## PtNi2In4 [#166], +1.5% uniaxial strain along [0001]
PBEsol results
electronic density of states near the Fermi level (within about 0.2 eV): 0.537 states/eV per atom
strain energy per atom: 0.496 meV/atom
tension-positive uniaxial stress: 0.616 GPa

## Fe4PtNi [#191]
LDA results
electronic density of states near the Fermi level (within about 0.2 eV): 1.291 states/eV per atom
spin polarization around the Fermi energy: 34.84 %
largest single-site spin moment (m_max): 1.804 Bohr magnetons

## Au2TaSe [#166]
HISS results
electronic density of states near the Fermi level (within about 0.2 eV): 0.346 states/eV per atom
average band velocity magnitude at EF: 4.988 10⁵ m/s

## PtV2S2Se4 [#12]
r2SCAN results
electronic density of states near the Fermi level (within about 0.2 eV): 0.229 states/eV per atom

## Sc4ZrNi5 [#123]
MS-B86bl results
electronic density of states near the Fermi level (within about 0.2 eV): 0.774 states/eV per atom

## ordered AlTe0.5S0.5 [#123], on the lattice of Ga2TeS
WC results
electronic density of states near the Fermi level (within about 0.2 eV): 0.346 states/eV per atom
average band velocity magnitude at EF: 8.649 10⁵ m/s

## I [I4/mmm], at 6 GPa
PBEsol+D3(BJ) results
electronic density of states near the Fermi level (within about 0.2 eV): 0.437 states/eV per atom
average band velocity magnitude at EF: 13.54 10⁵ m/s

## Ru2CoAl4 [#123]
PBEsol results
electronic density of states near the Fermi level (within about 0.2 eV): 0.293 states/eV per atom
Hill shear modulus: 85.39 GPa
Hill-averaged Young's modulus: 219.4 GPa
c11: 297.9 GPa
c12: 100.1 GPa
c13: 110.5 GPa

## Zr6CuGa2 [#189]
vdW-DF-cx results
electronic density of states near the Fermi level (within about 0.2 eV): 1.172 states/eV per atom

## CrCo2Ge [#225], -3% biaxial strain in the (110) plane
MVS results
electronic density of states near the Fermi level (within about 0.2 eV): 0.583 states/eV per atom
average band velocity magnitude at EF: 1.870 10⁵ m/s
spin polarization around the Fermi energy: 82.08 %
largest single-site spin moment (m_max): 2.315 Bohr magnetons

## MgTaRh2 [#225]
HSE12 results
electronic density of states near the Fermi level (within about 0.2 eV): 0.453 states/eV per atom
average band velocity magnitude at EF: 5.433 10⁵ m/s

## Sc3PtAu2 [#123]
LDA results
remark: doubtful
electronic density of states near the Fermi level (within about 0.2 eV): 0.783 states/eV per atom

## VCrAs2 [Pmc21]
PBEsol results
electronic density of states near the Fermi level (within about 0.2 eV): 0.795 states/eV per atom
Hill shear modulus: 100.7 GPa
Hill-averaged Young's modulus: 251.8 GPa
Poisson's ratio (Voigt–Reuss–Hill average): 0.250
speed of sound (longitudinal, polycrystalline): 6.382 km s⁻¹
polycrystalline transverse sound velocity: 3.684 km s⁻¹

## body-centered cubic strontium
LDA results
electronic density of states near the Fermi level (within about 0.2 eV): 0.997 states/eV per atom
average band velocity magnitude at EF: 3.308 10⁵ m/s

## samarium oxide fluoride (SmOF) [#129]
PBEsol+SOC results
electronic density of states near the Fermi level (within about 0.2 eV): 2.523 states/eV per atom
largest single-site spin moment (m_max): 4.957 Bohr magnetons
largest magnitude of the atomic orbital moment μL: 2.018 Bohr magnetons

## InAlTeO2 [#8]
rVV10 results
electronic density of states near the Fermi level (within about 0.2 eV): 0.119 states/eV per atom

## La2NiSnO6 [#123], at 6 GPa
LDA results
electronic density of states near the Fermi level (within about 0.2 eV): 0.150 states/eV per atom
spin polarization around the Fermi energy: 2.49 %
largest single-site spin moment (m_max): 0.450 Bohr magnetons

## 1T-hafnium(IV) telluride, -3.6% biaxial strain in the (0001) plane, other dimensions held
r²SCAN+D3(BJ) results
electronic density of states near the Fermi level (within about 0.2 eV): 0.257 states/eV per atom
average band velocity magnitude at EF: 5.271 10⁵ m/s
strain energy per atom: 26.65 meV/atom
average in-plane stress (σxx + σyy)/2 (tensile > 0): -3.962 GPa

## NbAu5 [#65], +2% biaxial strain in the (001) plane
r²SCAN+SOC results
electronic density of states near the Fermi level (within about 0.2 eV): 0.749 states/eV per atom
strain energy per atom: 3.192 meV/atom
average in-plane stress (σxx + σyy)/2 (tensile > 0): 1.550 GPa

## Ni2AuIn4 [#166]
WC results
electronic density of states near the Fermi level (within about 0.2 eV): 0.487 states/eV per atom

## Ti3Sn [#221]
vdW-DF2 results
remark: doubtful: the average over energy may be far from the value at the Fermi level itself, and can even change the other way
electronic density of states near the Fermi level (within about 0.2 eV): 1.665 states/eV per atom

## Au3InBi [#156]
OFR2 results
electronic density of states near the Fermi level (within about 0.2 eV): 0.337 states/eV per atom

## TiCo2Al [#123], on the lattice of TiRu2Al
r2SCAN results
electronic density of states near the Fermi level (within about 0.2 eV): 0.413 states/eV per atom
average band velocity magnitude at EF: 4.288 10⁵ m/s
spin polarization around the Fermi energy: 46.20 %
largest single-site spin moment (m_max): 1.104 Bohr magnetons
lab value: unstrained TiCo2Al (Fm-3m): ordered moment 0.35 μB (for Co)

## ordered W0.5Mo0.5N [#187]
LDA results
electronic density of states near the Fermi level (within about 0.2 eV): 0.535 states/eV per atom
average band velocity magnitude at EF: 6.178 10⁵ m/s